DFT results

## SiGeO4 (Cmmm)
DFT (PBE) results
low-frequency dielectric constant: 13.4

## HfSSe (C2/m, No. 12), external pressure of 1.5 GPa
PBE+D3(BJ) results
volume: 22.1 Å³/atom

## Sn3CuAu2 (R-3c, No. 167), external pressure of 4.5 GPa
RPBE results
remark: doubtful: the average over energy may be far from the value at the Fermi level itself, and can even change the other way
near-Fermi-level density of states (DOS, window half-width ≈ 0.4 eV): 0.330 states/eV per atom

## Ga2InAsSb2 (Cm, No. 8), ε_[100] = +1.6%, uniaxial
DFT (PBEsol) results
longest Sb–neighbour distance in the first coordination sphere: 2.832 Å
average strain perpendicular to the loading direction: -0.355 %

## AlZr3N (Cmcm, No. 63)
PET-OMat-S (machine-learned potential) results
volume: 17.5 Å³/atom

## HCdOCl (P6_3mc, No. 186)
GW (G₀W₀@PBE) results
theoretical Eg^dir: 4.268 eV

## Ni3CoO4 (Cmmm, No. 65), ε_[001] = +2%, uniaxial
rigid-ion Morse (force field) results
volume: 9.4 Å³/atom

## D022 Al3Ti, ε_[110] = -1.6%, uniaxial
DFT-LDA results
lowest zone-centre optic mode frequency (negative when imaginary): 205.0 cm⁻¹

## CoCuAl2 (P4/mmm)
PET-OMat-S (machine-learned potential) results
modulus of rigidity (Hill average): 66.29 GPa
Young's modulus (Voigt–Reuss–Hill average): 171.8 GPa
elastic stiffness coefficient c11: 192.7 GPa
elastic stiffness coefficient c12: 115.9 GPa
elastic stiffness coefficient c13: 120.9 GPa
elastic stiffness coefficient c33: 164.0 GPa

## HfSiC2 (P6_3mc, No. 186)
DFT-LDA results
volume: 12.8 Å³/atom

## Re2YSiC (Cmcm, No. 63)
revTPSS results
near-Fermi-level density of states (DOS, window half-width ≈ 0.2 eV): 0.444 states/eV per atom

## CrCdTe2 (Cm, No. 8)
DFT (PBEsol) results
remark: not the ground state
volume: 31.2 Å³/atom

## FeNiSi (Pnma)
DFT (PBE) results
maximum site-projected spin moment: 1.780 Bohr magnetons

## rock-salt LaTe (Fm-3m, No. 225), +1.5% (110) biaxial strain
DFT (PBEsol) results
volume: 33.1 Å³/atom
expt.: unstrained LaTe (Fm-3m): volume = 33.32 Å³/atom (diffraction)

## zinc-blende GaN, -2.4% (110) biaxial strain
GW (G₀W₀@PBE) results
theoretical band gap Eg: 3.03 eV
expt.: unstrained GaN (zincblende, F-43m): band gap = 3.3 eV (low temperature)

## CdPbSe2 (R-3m, No. 166), +3% biaxial (0001) strain at constant perpendicular cell length
DFT (PBEsol) results
strain energy: 17.46 meV per atom
average of the two in-plane principal stresses (tension taken as positive): 3.610 GPa